LaZn2 (P6/mmm), +1.5% shear strain between [1-100] and [0001] by PBEsol (remark: without LO-TO splitting) => highest Γ-point phonon frequency 168 1/cm
trigonal ZnSiN2 (P3m1, No. 156), biaxial ε_∥ = +1%, (11-20) plane by PET-MAD-S 1.6 (machine-learned potential) => frequency of the lowest Γ-point optical mode (negative values denote imaginary frequencies) 179.4 1/cm
cubic Mg3Hg (Pm-3m, No. 221), keeping the Mg3In lattice by PET-OMat-S (machine-learned potential) => isotropic aggregate V_P 2.898 km/s, transverse elastic wave velocity in the polycrystal 1.416 km/s, θ_D from elastic constants 167.5 K
rhombohedral W3Mo (R-3m, No. 166), biaxial ε_∥ = +3.6%, (11-20) plane by r2SCAN => mean density of states in a window of roughly ±0.2 eV centred on E_F 0.456 states/eV per atom, Fermi-surface average of v_F 7.567 10⁵ m/s, elastic strain energy 62.10 meV per atom, average in-plane stress (tensile positive) 16.19 GPa
monoclinic AlIn3PAs3 (Pm, No. 6), under 6 GPa by AM05 => calculated band-gap energy 0.64 eV
rhombohedral Li2Ni3SbO8 (R-3m, No. 166), biaxial ε_∥ = +1.5%, (0001) plane by PBEsol => total magnetic moment per atom 0.21 μB per atom
NaCl-type CsBr by PBEsol => a 7.201 angstrom, mass density 3.786 g cm⁻³, average distance from each atom to its closest neighbor 3.600 angstrom, minimum nearest-neighbour distance for Cs 3.600 angstrom [lab value: a = 7.23 Å (β, rock-salt); CsBr (phase not stated): density = 4.44 g/cm³ (cubic)]
GeSi3C3Sn (P3m1), at 3 GPa by r2SCAN => a 3.356 angstrom, lattice constant c 11.32 angstrom, mass density 4.685 g cm⁻³, average distance from each atom to its closest neighbor 1.980 angstrom, shortest C–neighbor distance in the first coordination shell 1.847 angstrom, longest C bond length in the first coordination shell 2.212 angstrom
rhombohedral ScGeSbTe4 (R3m, No. 160), biaxial ε_∥ = -2%, (0001) plane by r2SCAN+rVV10 => strain component in the direction normal to (0001) 2.063 %
cubic HfZrPtAl (F-43m, No. 216) by PBE => V/N 18.2 A^3/atom
tetragonal Ca2CoAg (P4/mmm, No. 123), (001) in-plane biaxial strain of +2%, no out-of-plane cell relaxation by PBEsol => total magnetic moment per atom 0.18 μB per atom
orthorhombic BiTaO4 (Cmmm, No. 65) by PBE => mass density 8.647 g cm⁻³, average distance from each atom to its closest neighbor 2.057 angstrom, a 7.254 angstrom, b-axis lattice constant 7.396 angstrom, lattice constant c 3.250 angstrom, average distance from the Bi site to its 6 nearest neighbors 2.359 angstrom [lab value: BiTaO4 (phase not stated): density = 9.149 g/cm³ (from XRD lattice parameters)]
Zr2FeBiTe2 (P-4m2), +1.5% biaxial strain in the (001) plane by PBEsol => a 3.998 angstrom, lattice constant c 8.460 angstrom, mass density 8.629 g cm⁻³, average distance from each atom to its closest neighbor 2.928 angstrom, shortest Te–neighbor distance in the first coordination shell 2.982 angstrom, longest Te bond length in the first coordination shell 3.100 angstrom
trigonal Co10NiCu (P3m1, No. 156) by PET-OMat-S (machine-learned potential) => V/N 10.9 A^3/atom
orthorhombic HfWO5 (Pmn21, No. 31), biaxial ε_∥ = -1%, (010) plane by PET-OMat-S (machine-learned potential) => V/N 14.4 A^3/atom
orthorhombic SnWO5 (Pmc21, No. 26), uniaxial [001] strain of +2%, laterally clamped by r2SCAN => average distance from each atom to its closest neighbor 1.844 angstrom, shortest O–neighbor distance in the first coordination shell 1.706 angstrom, longest O bond length in the first coordination shell 1.974 angstrom
monoclinic Ca4SnPbO8 (P2/m, No. 10), biaxial ε_∥ = -3%, (100) plane by r2SCAN => V/N 12.9 A^3/atom
tetragonal HfO2 (P42/nmc, No. 137), biaxial ε_∥ = -2.4%, (001) plane by AM05 => calculated direct band gap 4.728 eV [lab value: unstrained HfO2 (monoclinic, P21/c): smallest direct gap = 5.61 eV (powder, 300 K, diffuse reflectance)]
monoclinic WMoTe4 (P21/m, No. 11), uniaxially strained by +4.5% along [100] by PBE+D3(BJ) => V/N 24.9 A^3/atom
AsNbSe4, sheet, on the lattice of AsNbS4 by RPBE+SOC => mean density of states in a window of roughly ±0.2 eV centred on E_F 0.277 states/eV per atom
tetragonal ZnNb2Se6 (P42/mnm, No. 136), under 4 GPa by PBE => volumetric strain -5.045 %
monoclinic HfZrTi2Mo2N6 (Pm, No. 6), biaxial ε_∥ = +2%, (001) plane by PBE => V/N 10.9 A^3/atom
TaMnP (P4/nmm) by revTPSS => calculated band-gap energy 0.00 eV
orthorhombic CoRuGeSi (Pmn21, No. 31) by MACE-MPA-0 (machine-learned potential) => frequency of the lowest Γ-point optical mode (negative values denote imaginary frequencies) 100.0 1/cm